{"compound": "Sc4Bi2PSe", "space_group": "P4/mmm", "method": "HISS", "volume per atom [Å^3/atom]": 23.2}
{"compound": "orthorhombic ordered MgSe0.125Te0.875", "space_group": "Fmm2, No. 42", "method": "MACE-MPA-0 (machine-learned potential)", "volume per atom [Å^3/atom]": 33.2}
{"compound": "orthorhombic BaGa2Se2Te2", "space_group": "Cccm, No. 66", "method": "SCAN+rVV10", "volume per atom [Å^3/atom]": 32.2}
{"compound": "monoclinic NiCu4Ag2In2", "space_group": "C2/m, No. 12", "method": "HSE06", "volume per atom [Å^3/atom]": 15.1}
{"compound": "tetragonal SnC (tin carbide)", "space_group": "P-4m2, No. 115", "method": "LDA", "volume per atom [Å^3/atom]": 16.8}
{"compound": "Ba2SrCdTe4", "space_group": "P2/m", "method": "PET-OMat-S (machine-learned potential)", "volume per atom [Å^3/atom]": 39.0}
{"compound": "tetragonal TiFePd2", "space_group": "I4/mmm, No. 139", "method": "PBEsol", "volume per atom [Å^3/atom]": 13.9}
{"compound": "orthorhombic Hf2Nb3WN6", "space_group": "Amm2, No. 38", "method": "HSE06", "volume per atom [Å^3/atom]": 10.7}
{"compound": "monoclinic ordered YSn0.75Si1.25", "space_group": "C2, No. 5", "method": "SevenNet-l3i5 (machine-learned potential)", "remark": "doubtful: it relaxed to a cell whose proportions differ from the given one's by over 8%", "volume per atom [Å^3/atom]": 22.9}
{"compound": "HfZr6In", "space_group": "Amm2", "method": "PBEsol", "remark": "doubtful: it relaxed to a cell whose proportions differ from the given one's by over 8%", "volume per atom [Å^3/atom]": 21.9}
{"compound": "tetragonal TiGeO4", "space_group": "I-4, No. 82", "method": "PBEsol", "volume per atom [Å^3/atom]": 20.7}
{"compound": "Ni12AlSi3", "space_group": "P4/mmm", "system": "+1.5% uniaxial strain along [001]", "method": "HSE06", "volume per atom [Å^3/atom]": 10.5}
{"compound": "tetragonal ordered AlAs0.875Sb0.125", "space_group": "I-42m, No. 121", "method": "r2SCAN", "volume per atom [Å^3/atom]": 23.6}
{"compound": "Ga2AlTe4", "space_group": "Fmm2", "method": "PET-OMat-S (machine-learned potential)", "volume per atom [Å^3/atom]": 33.4}
{"compound": "tetragonal Ba2ZrGeO6", "space_group": "I4/mmm, No. 139", "method": "r2SCAN", "volume per atom [Å^3/atom]": 13.2}
{"compound": "GdBi2O4Cl", "space_group": "P4/mmm", "system": "-2% biaxial strain in the (001) plane", "method": "HSE06", "volume per atom [Å^3/atom]": 16.6, "lab value": "unstrained GdBi2O4Cl (P4/mmm): volume 16.75 Å³/atom (diffraction)"}
{"compound": "Cu2HgSiS4", "space_group": "I-42m", "method": "HSE06", "volume per atom [Å^3/atom]": 19.5}
{"compound": "tetragonal SnZrO3", "space_group": "P4mm, No. 99", "system": "+1% uniaxial strain along [110]", "method": "PBEsol", "volume per atom [Å^3/atom]": 14.2}
{"compound": "orthorhombic Mn2N (dimanganese nitride)", "space_group": "Pbcn, No. 60", "system": "no spin", "method": "r2SCAN", "volume per atom [Å^3/atom]": 9.0}
{"compound": "ZrNi2Al5", "space_group": "I4/mmm", "method": "PBEsol", "volume per atom [Å^3/atom]": 14.4}
{"compound": "trigonal RbLiIrCl6", "space_group": "P312, No. 149", "method": "PET-OMat-S (machine-learned potential)", "volume per atom [Å^3/atom]": 29.4}
{"compound": "cubic Ni3AuO", "space_group": "Pm-3m, No. 221", "method": "PET-MAD-S 1.6 (machine-learned potential)", "volume per atom [Å^3/atom]": 11.3}
{"compound": "Cd3ZnSSe3", "space_group": "P3m1", "system": "-0.75% uniaxial strain along [1-100]", "method": "PBEsol", "volume per atom [Å^3/atom]": 25.8}
{"compound": "LuCu3P2", "space_group": "P-3m1", "method": "PET-OMat-S (machine-learned potential)", "volume per atom [Å^3/atom]": 14.6}
{"compound": "orthorhombic TiNiSi", "space_group": "Pnma", "method": "r2SCAN", "volume per atom [Å^3/atom]": 13.0, "lab value": "volume 13.19 Å³/atom (diffraction)"}
{"compound": "hexagonal CaAs", "space_group": "P63/mmc, No. 194", "system": "started as NiAs type", "method": "r2SCAN", "volume per atom [Å^3/atom]": 26.5, "lab value": "CaAs (P-62m): volume 26.39 Å³/atom (diffraction)"}
{"compound": "MnCdAl2", "space_group": "I4/mmm", "method": "PBEsol", "remark": "not the ground state; doubtful", "volume per atom [Å^3/atom]": 15.0}
{"compound": "CoPt2Cu2", "space_group": "P-3m1", "system": "+1.2% uniaxial strain along [0001]", "method": "EAM (force field)", "volume per atom [Å^3/atom]": 12.6}
{"compound": "hexagonal VZnGa", "space_group": "P63/mmc, No. 194", "system": "at 3 GPa", "method": "PBEsol+D3(BJ)-ATM", "volume per atom [Å^3/atom]": 13.1}
{"compound": "tetragonal TiNbAs", "space_group": "P4/nmm, No. 129", "method": "PET-OMat-S (machine-learned potential)", "volume per atom [Å^3/atom]": 16.7}
{"compound": "C7H7ClO4", "space_group": "P-1", "method": "rVV10", "volume per atom [Å^3/atom]": 10.0, "lab value": "volume 10.36 Å³/atom (120 K, diffraction)"}
{"compound": "HfTaTi2O8", "space_group": "C2/m", "system": "+3% biaxial strain in the (001) plane", "method": "CHGNet 0.3.0 (machine-learned potential)", "volume per atom [Å^3/atom]": 11.8}